{"compound": "Al2Ag2Mg", "space_group": "C2/m", "system": "pressure: 3 GPa", "method": "r²SCAN+rVV10", "V/N [Å3/atom]": 16.7}
{"compound": "Na2SrSnCl6", "space_group": "R3", "method": "r2SCAN meta-GGA", "calculated band gap [eV]": 4.10}
{"compound": "MgLa2Y", "space_group": "P4mm", "system": "-0.8% biaxial strain in the (001) plane", "method": "DFT (PBEsol)", "lowest ω_opt(Γ) (< 0 if imaginary) [cm-1]": 66.93}
{"compound": "body-centered cubic Mo", "method": "HSE06 hybrid DFT", "electronic DOS in a window of about ±0.2 eV centered on the Fermi energy [states/eV per atom]": 0.444, "Fermi velocity averaged over the Fermi surface [10⁵ m/s]": 9.640}
{"compound": "VCuAuAgTe4", "space_group": "P222", "method": "PET-MAD-S 1.6 (machine-learned potential)", "V/N [Å3/atom]": 29.6}
{"compound": "AlCu", "space_group": "Pm-3m", "system": "(001)-plane biaxial strain: +2.4%, cell clamped out of plane", "method": "DFT-LDA", "lowest ω_opt(Γ) (< 0 if imaginary) [cm-1]": 239.3}
{"compound": "scheelite-type WBaO4", "space_group": "I41/a", "system": "pressure: 3 GPa", "method": "DFT (PBEsol)", "remark": "without LO-TO splitting", "highest-frequency Γ mode without LO–TO splitting [cm-1]": 928, "measured": "WBaO4 (scheelite, I41/a) at ambient pressure: highest zone-centre phonon = 926 cm⁻¹ (single crystal, 300 K, Raman scattering)"}
{"compound": "Ta3HfSi2", "space_group": "Fmm2", "method": "DFT (PBEsol)", "V/N [Å3/atom]": 16.3}
{"compound": "PdPt6Ti", "space_group": "P4/mmm", "system": "+2% equibiaxial strain in (001)", "method": "DFT (PBEsol)", "remark": "without LO-TO splitting", "highest-frequency Γ mode without LO–TO splitting [cm-1]": 196}
{"compound": "Fe2Mn", "space_group": "Cmcm", "system": "-2.4% equibiaxial strain in (100)", "method": "r2SCAN meta-GGA", "lattice parameter a [Å]": 2.491, "b-axis length [Å]": 12.40, "unit-cell parameter c [Å]": 3.778, "density ρ [g cm⁻³]": 9.485, "average nearest-neighbor distance [Å]": 2.353, "shortest bond length from Mn to its first coordination sphere [Å]": 2.351}
{"compound": "In3Sc4N7", "space_group": "R3m", "system": "uniaxial [0001] strain of -3%", "method": "BEEF-vdW", "calculated lowest direct bandgap [eV]": 1.614}
{"compound": "ZnLiP", "space_group": "F-43m", "system": "(111)-plane biaxial strain: -3%, cell clamped out of plane", "method": "HSE06 hybrid DFT", "calculated lowest direct bandgap [eV]": 2.721}
{"compound": "Mo3S5Te", "space_group": "Cm", "method": "r²SCAN+D3(BJ)", "mh* (harmonic average over directions) [mₑ]": 0.857, "Voigt–Reuss–Hill shear modulus [GPa]": 35.97, "Hill-averaged Young's modulus [GPa]": 87.71, "VRH Poisson's ratio": 0.219}
{"compound": "AuRb2Cs2I2Cl", "space_group": "P2/m", "method": "DFT (PBEsol)", "remark": "doubtful: two programs disagree under PBEsol", "mh* (harmonic average over directions) [mₑ]": 1.149}
{"compound": "SrAg2Zn", "space_group": "R3m", "method": "MACE-MPA-0 (machine-learned potential)", "bulk elastic modulus [GPa]": 34}
{"compound": "AlGa3GeSb2Te", "space_group": "Cm", "method": "r2SCAN meta-GGA", "ΔEf [eV/atom]": -0.24}
{"compound": "Ta2Co", "space_group": "I4/mcm", "method": "HSE06 hybrid DFT", "lowest ω_opt(Γ) (< 0 if imaginary) [cm-1]": 71.55}
{"compound": "Ga6AlAsSb6", "space_group": "Imm2", "method": "HLE17", "remark": "doubtful: the gap is so narrow that the bands may be crossed or inverted", "calculated band gap [eV]": 0.11}
{"compound": "CaCdH2O2F2", "space_group": "Pm", "method": "r2SCAN meta-GGA", "static dielectric constant": 7.2}
{"compound": "HgCd3Te4", "space_group": "R3m", "system": "+2.25% uniaxial deformation along [1-100], cell otherwise fixed", "method": "Stillinger-Weber (force field)", "remark": "without LO-TO splitting", "highest-frequency Γ mode without LO–TO splitting [cm-1]": 198}
{"compound": "Sr2FeO2Cl2", "space_group": "I4/mmm", "method": "optB86b-vdW", "net spin moment [μB/atom]": 0.50}
{"compound": "BTaO4", "space_group": "F-43m", "method": "HSE06+BSE", "EB of the lowest-lying direct exciton [eV]": 1.861, "lowest optically allowed excitonic transition energy [eV]": 4.822, "refractive index n at 589 nm with electron-hole interaction": 1.680}
{"compound": "Sn2BeMgP2As2", "space_group": "P1", "system": "+2% equibiaxial strain in (001)", "method": "DD-r²SCANH", "calculated band gap [eV]": 1.47}
{"compound": "InMgBr2Cl", "space_group": "P4/mmm", "system": "uniaxial [110] strain of +3%", "method": "r2SCAN meta-GGA", "elastic strain energy [meV per atom]": 2.970, "uniaxial stress (tension positive) [GPa]": 1.129}